At the AM05 level, fcc Co shows an electronic density of states near the Fermi level (within about 0.4 eV) of 1.107 states/eV per atom, a DOS spin polarization near E_F of -70.49 % and a largest atomic spin magnetic moment of 1.752 Bohr magnetons. Measurements on Co (cubic close-packed (fcc), nanocrystalline, Fm-3m) find an ordered moment of 1.8 μB (film, 21.6 nm, for Co, 300 K, SQUID magnetometry).
According to WC, tetragonal WSi₂ has an electronic density of states near the Fermi level (within about 0.4 eV) of 0.137 states/eV per atom.
At the PBE level, titanium aluminum nitride (Ti₂AlN) in P6₃/mmc shows an electronic density of states near the Fermi level (within about 0.4 eV) of 0.457 states/eV per atom.
According to r²SCAN+rVV10, yttrium gold germanide (YAuGe) in P6₃mc (remark: doubtful) has an electronic density of states near the Fermi level (within about 0.4 eV) of 0.164 states/eV per atom.
According to MS2, AlAg in Pmma (1 + 1 superlattice) has an electronic density of states near the Fermi level (within about 0.4 eV) of 0.273 states/eV per atom.
According to PBE, niobium gallium antimonide (Nb₆GaSb) in Pm-3 (SL with (m, n) = (1, 1)) (remark: doubtful) has an electronic density of states near the Fermi level (within about 0.4 eV) of 1.053 states/eV per atom.
At the LDA level, TiTaMo₂ intermetallic in C2/m shows an electronic density of states near the Fermi level (within about 0.4 eV) of 1.043 states/eV per atom.
According to r2SCAN, Y₂Ag₂MgSn intermetallic in P3m1 (SL with (m, n) = (2, 2)) has an electronic density of states near the Fermi level (within about 0.4 eV) of 0.666 states/eV per atom.